* ordered Si0.5Ge0.5 (Pmma): WC volume 21.7 Å3/atom
* LaAl3C3 (P63/mmc): r2SCAN electronic density of states near the Fermi level (within about 0.4 eV) 0.117 states/eV per atom
* PtHg4 (Im-3m): LDA electronic density of states near the Fermi level (within about 0.2 eV) 0.202 states/eV per atom
* TlAgSe (P4/mmm), at 15 GPa: PW91 volume 23.7 Å3/atom; vs lab value: TlAgSe (Pnma) at ambient pressure: volume = 25.11 Å³/atom (diffraction)